Relaxed structures from a DFT study of GaP (F-43m) with Tl on 3.12% of the Ga sites (7.7×10²⁰ cm⁻³); periodic array of neutral dopants, at the undoped r2SCAN lattice

They can include metastable forms, forms that only their symmetry keeps from distorting, and reference structures, such as a clean host or a free molecule. Many lattices were held, and may come from another functional.

A doped cell (31 Ga, 32 P and 1 Tl atoms), relaxed in r2SCAN on the undoped crystal's lattice:
64
Lattice="10.904 0 0 0 10.904 0 0 0 10.904" pbc="T T T"
Tl 0 0.002 0.002
Ga 5.454 0.002 0.002
Ga 2.755 2.756 0.004
Ga 8.149 2.759 -0.001
Ga 0.002 5.456 0.002
Ga 5.453 5.455 0.001
Ga 2.756 8.151 -0.001
Ga 8.15 8.151 0.005
P 6.817 1.366 1.364
P 4.107 4.106 1.369
P 9.542 4.091 1.363
P 1.365 6.818 1.365
P 6.799 6.801 1.37
P 4.089 9.544 1.364
P 1.461 1.463 1.464
P 9.442 9.445 1.465
Ga 5.457 2.729 2.729
Ga 2.729 5.456 2.728
Ga 8.178 5.451 2.728
Ga 5.449 8.18 2.728
Ga 2.756 0.004 2.757
Ga 8.148 0.001 2.757
Ga 0.001 2.758 2.757
Ga -0.001 8.152 2.756
P 4.107 1.369 4.107
P 9.542 1.364 4.09
P 1.369 4.107 4.107
P 6.816 4.092 4.091
P 4.09 6.817 4.091
P 9.538 6.8 4.105
P 1.364 9.543 4.091
P 6.8 9.537 4.107
Ga 0.001 0.003 5.454
Ga 5.454 0.001 5.454
Ga 2.729 2.728 5.456
Ga 8.178 2.728 5.451
Ga 0.001 5.454 5.453
Ga 5.455 5.457 5.455
Ga 2.728 8.179 5.451
Ga 8.18 8.179 5.456
P 1.364 1.365 6.818
P 6.8 1.37 6.801
P 4.091 4.092 6.815
P 9.538 4.105 6.8
P 1.37 6.799 6.8
P 6.819 6.819 6.818
P 4.106 9.538 6.801
P 9.544 9.542 6.817
Ga 8.151 0.003 8.15
Ga 2.756 0.001 8.151
Ga 5.449 2.728 8.178
Ga -0.001 2.756 8.152
Ga 2.728 5.449 8.179
Ga 8.181 5.456 8.178
Ga 0.004 8.149 8.151
Ga 5.456 8.18 8.179
P 9.442 1.464 9.444
P 1.463 9.444 9.444
P 4.09 1.364 9.544
P 1.364 4.09 9.544
P 6.799 4.108 9.536
P 4.106 6.801 9.537
P 9.542 6.818 9.544
P 6.817 9.543 9.543
